1. monoclinic WO3 (P21/c), on the r2SCAN structure: HSE06 with spin-orbit coupling calculated minimum direct band gap 2.85 eV; vs experimental value: smallest direct gap 3.5 eV (direct optical gap, photoelectrochemical)
2. Al: AM05 cell volume per atom 16.1 A^3/atom; vs experimental value: volume 16.41 Å³/atom (diffraction)
3. CePt (Cmcm): BEEF-vdW magnetic moment per atom 0.00 μB per atom
4. fcc Cs: vdW-DF2 vL 1.28 km s⁻¹, vT 0.614 km s⁻¹, Debye temperature θD 41.9 K; vs experimental value: Cs (Im-3m): Debye temperature 39 K (0 K, calorimetric, low-temperature limit); Cs (bcc, Im-3m): longitudinal speed of sound 1090 m/s (293 K), transverse speed of sound 590 m/s
5. CdCl2-type Cl2Fe: DFT-PBE formation energy from the elements -0.76 eV atom⁻¹; vs experimental value: formation enthalpy -342 kJ/mol (298 K)
6. CeN (Fm-3m): DFT-HSE06 cell volume per atom 17.4 A^3/atom; vs experimental value: volume 15.73 Å³/atom (diffraction)
7. monoclinic BiCsGeS4 (P21/c): DFT-r2SCAN lattice constant a 6.645 Å, b lattice parameter 6.979 Å, c 19.314 Å, beta 111.66 deg
8. rock-salt BrK, cell and ions relaxed in r2SCAN+rVV10: RPA B0 18 GPa; vs experimental value: bulk modulus 14.8 GPa
9. CSnZr2 MAX phase: revPBE cell volume per atom 18.4 A^3/atom
10. monoclinic sodium aluminum fluoride Na3AlF6 (P21/c): DFT-r2SCAN formation energy from the elements -3.39 eV atom⁻¹; vs experimental value: formation enthalpy -3284 kJ/mol (cryolite, 298 K)
11. K3Cr2P3S12 (P21/c): DFT-PBEsol lattice constant a 9.725 Å, b lattice parameter 12.302 Å, c 19.268 Å, beta 113.76 deg
12. CsCl-type IrZr: DFT-r2SCAN magnetic moment per atom 0.00 μB per atom
13. B33 NiZr: LAK vL 4.98 km s⁻¹, vT 2.14 km s⁻¹, Debye temperature θD 268 K; vs experimental value: Debye temperature 270 K (CrB type)
14. tetragonal platinum sulfide PtS (P42/mmc): SCAN lattice constant a 3.474 Å, c 6.081 Å; vs experimental value: a = 3.47, c = 6.11 Å (cooperite, tetragonal)
15. dwornikite (NiSO4·H2O): vdW-DF-cx lattice constant a 6.719 Å, b lattice parameter 7.684 Å, c 7.372 Å, beta 117.07 deg; vs experimental value: a = 6.829, b = 7.605, c = 7.463 Å (monoclinic kieserite type (alpha), single crystal, 293 K, C2/c setting, single-crystal XRD, on the paper's own axes)
16. monoclinic chromium phosphide CrP4 (C2/c): r2SCAN+D4 cell volume per atom 15.3 A^3/atom
17. LuCo3 (R-3m): PET-OMATPES (a learned potential that was trained on r2SCAN), at its own relaxed structure and not DFT's formation energy from the elements -0.20 eV atom⁻¹
18. alpha-Tb: DFT (LDA) lattice constant a 3.476 Å, c 5.506 Å; vs experimental value: a = 3.606, c = 5.708 Å (hcp, 298 K)
19. chalcopyrite AgInTe2, cell and ions relaxed in r2SCAN+rVV10: HISS calculated bandgap 1.31 eV; vs experimental value: band gap 1.0 eV
20. rutile O2Ru: DFT (LDA) formation energy from the elements -1.39 eV atom⁻¹; vs experimental value: formation enthalpy -72.8 kcal/mol (298 K)
21. rhombohedral calcium nitride Ca2N (R-3m): DFT-PBE C33 53.5 GPa, C44 3.3 GPa, C66 36.3 GPa
22. orthorhombic cobalt iron oxide CoFe2O4 (Imma): DFT (LDA) (remark: in the model cell's axes, which needn't be the real crystal's) C11 343 GPa, C12 198 GPa, C13 209 GPa, C33 346 GPa, C44 65.5 GPa, C66 57.8 GPa
23. GdRh2 (Fd-3m): vdW-DF2 magnetic moment per atom 2.32 μB per atom; vs experimental value: net moment 2.33 μB/atom (roughly, by magnetic measurements)
24. cubic SrTiO3 (Pm-3m): LAK formation energy from the elements -3.45 eV atom⁻¹; vs experimental value: formation enthalpy -1671 kJ/mol (298 K, Kubaschewski's thermochemical tables)
25. trigonal rubidium iron molybdenum oxide RbFeMo2O8 (P-3m1): RPBE (remark: the highest of several in any direction) ωLO(q → 0) 918 cm⁻¹
26. NaAsSe2 (Pbca), on the r2SCAN+rVV10 structure: G0W0 from r2SCAN calculated bandgap 2.02 eV; vs experimental value: NaAsSe2 (gamma, monoclinic Pc): band gap 1.87 eV (powder, 300 K, diffuse reflectance)
27. orthorhombic calcium iron oxide Ca2Fe2O5 (Pnma): PBEsol, Reuss's bound at 300 K, on the crystal relaxed again in that B0 119 GPa
28. cubic perovskite TlMnCl3 (Pm-3m): MS2 C33 69.0 GPa, C44 17.3 GPa, C66 17.3 GPa
29. tetragonal Br2CuO2Sr2 (I4/mmm): HSEsol calculated minimum direct band gap 3.25 eV
30. zinc-blende BP (F-43m): PET-MAD, harmonic, on a structure that the potential relaxed and DFT didn't (remark: without LO-TO splitting) highest phonon wavenumber at q = 0 (without LO–TO splitting) 802 cm⁻¹; vs experimental value: highest zone-centre phonon 794 cm⁻¹ (zinc blende, 300 K, Raman scattering)
31. monoclinic cesium bismuth telluride CsBi4Te6 (C2/m): HSE06, corrected for spin-orbit coupling formation energy from the elements -0.34 eV atom⁻¹
32. alunite (Al3H6KO14S2): SCAN formation energy from the elements -2.04 eV atom⁻¹; vs experimental value: formation enthalpy -5169.7 kJ/mol (298.15 K)